First-principles data

- TiHfCN (P4/mmm), -1.6% uniaxial strain along [001]: DFT (PBEsol) average volume per atom 10.7 Å³/atom
- monoclinic ScAlN2 (No. 12), -3% axial strain in the [001] direction: DFT (PBEsol) average volume per atom 9.6 Å³/atom
- Ta3Nb2Ru5 (P4/mmm), -1% biaxial strain in the (110) plane: PET-MAD-S 1.6 (machine-learned potential) (remark: doubtful: it relaxed to a cell whose proportions differ from the given one's by over 8%) average volume per atom 15.6 Å³/atom
- trigonal Mo3SnS5Se3 (No. 156): optB88-vdW average volume per atom 20.8 Å³/atom
- monoclinic Hg2As3I (No. 15): PET-MAD-S 1.6 (machine-learned potential) average volume per atom 27.4 Å³/atom
- SrRuS3 (Pm-3m): DFT (PBE) average volume per atom 21.4 Å³/atom
- cubic zinc(II) selenide: vdW-DF-C09 average volume per atom 22.5 Å³/atom; vs measured: volume 22.76 Å³/atom (diffraction)
- tetragonal Pb3SnSTe3 (No. 123): DFT (PBEsol) average volume per atom 31.0 Å³/atom
- orthorhombic KScZr2O6 (No. 25), external pressure of 6 GPa: DFT (PBEsol) average volume per atom 13.4 Å³/atom
- monoclinic W2MoGeSi5 (No. 8), +3% isotropic strain within the (001) plane: DFT (PBEsol) average volume per atom 14.3 Å³/atom
- rhombohedral Al2PBr (No. 166), external pressure of 0.5 GPa: DFT (PBE) average volume per atom 20.5 Å³/atom
- hexagonal CuPt (No. 187): MACE-MPA-0 (machine-learned potential) average volume per atom 14.0 Å³/atom
- Y3AlO6 (Cm), -1.2% biaxial strain in the (001) plane: DFT (PBEsol) average volume per atom 13.6 Å³/atom
- trigonal Ga2Pb (No. 164): LAK average volume per atom 26.1 Å³/atom
- hcp zinc metal (No. 194): DFT-LDA average volume per atom 13.6 Å³/atom; vs measured: volume 15.21 Å³/atom (diffraction)
- rhombohedral Ca2SrP2O8 (No. 166): DFT (PBEsol) average volume per atom 11.7 Å³/atom
- tetragonal Li4SrSe2I2 (No. 123), +1% axial strain in the [110] direction: PET-OMAD-S (machine-learned potential) average volume per atom 27.5 Å³/atom
- orthorhombic La2CdGa (No. 38): RPBE average volume per atom 30.7 Å³/atom
- beta-indium(II) selenide: PET-OMat-S+D3(BJ) (machine-learned potential) average volume per atom 29.5 Å³/atom
- cubic Sr2TiSnO6 (No. 225): DFT (PBE) average volume per atom 13.1 Å³/atom
- Heusler TiCo2Sn (Fm-3m): DFT (PBE) average volume per atom 14.1 Å³/atom; vs measured: volume 13.91 Å³/atom (diffraction)
- cubic BeY3PS4 (No. 215), -4.5% isotropic strain within the (001) plane: DFT (PBE) average volume per atom 21.6 Å³/atom
- hexagonal W3MoS8 (No. 187), +1% axial strain in the [1-100] direction: r2SCAN+rVV10 average volume per atom 18.2 Å³/atom
- trigonal Ga5Al3Se8 (No. 156), +3% isotropic strain within the (0001) plane: PBE+D3(BJ) average volume per atom 25.6 Å³/atom
- trigonal TiTa2Nb3N6 (No. 156), +1.6% isotropic strain within the (0001) plane: DFT (PBEsol) average volume per atom 10.8 Å³/atom
- monoclinic TaNb2N3 (No. 11), +1% axial strain in the [001] direction: r2SCAN meta-GGA average volume per atom 10.8 Å³/atom
- trigonal Ti3Nb3C4 (No. 164): MACE-MPA-0 (machine-learned potential) average volume per atom 13.1 Å³/atom
- wurtzite cadmium(II) telluride: Stillinger-Weber (force field) average volume per atom 34.0 Å³/atom; vs measured: CdTe (F-43m): volume 34.01 Å³/atom (diffraction)
- rhombohedral NbBiCl (No. 160): PBE+D3(BJ) average volume per atom 23.4 Å³/atom
- trigonal MgZn3O4 (No. 156): DFT (PBEsol) average volume per atom 11.9 Å³/atom
- tetragonal CsRbCl2 (No. 123): AM05 average volume per atom 33.7 Å³/atom
- monoclinic GeSi3O8 (No. 12), +1.5% isotropic strain within the (100) plane: SevenNet-l3i5 (machine-learned potential) average volume per atom 8.5 Å³/atom